Computed values

DFT-r2SCAN run on intermetallic TbMgIn in P6̄2m, no. 189 finished: density = 6.49 g/cc, energy relative to the most stable decomposition products = -94 meV atom⁻¹, D(E_F) = 0.13 per eV per atom
DFT-r2SCAN run on chalcopyrite As₂SiZn in I4̄2d, no. 122 finished: density = 4.71 g/cc, energy relative to the most stable decomposition products = -107 meV atom⁻¹, cohesion energy = 3.24 eV/atom [measured: density 4.7 g/cm³ (chalcopyrite)]
DFT-r2SCAN run on Cu₃Mg₂O₆Sb in R3̄c, no. 167 finished: LTC in the direction of easiest heat flow at 300 K from the phonon Boltzmann equation at the r2SCAN level = 17.73 W m⁻¹ K⁻¹
PBE0 run on bixbyite Dy₂O₃ (remark: 4f levels left out) finished: computed band gap = 6.20 eV [measured: band gap 5.0 eV]
DFT-PBEsol run on SrNi2As2 in I4/mmm finished: computed band gap = 0.00 eV [measured: band gap 0 eV (a metal, no gap)]
DFT-r2SCAN run on LiRhBi2 in P-3m1 finished: bulk modulus B_0 = 46 GPa
HSE06, on the structure from r2SCAN+U run on Fe₂V₄O₁₃ (iron vanadium oxide) in P2₁/c, no. 14 finished: optical dielectric constant = 4.04
DFT-r2SCAN run on intermetallic Nb₅W₃ in R3̄m, no. 166 finished: density = 12.33 g/cc, energy relative to the most stable decomposition products = 10 meV atom⁻¹, cohesion energy = 7.04 eV/atom, D(E_F) = 0.77 per eV per atom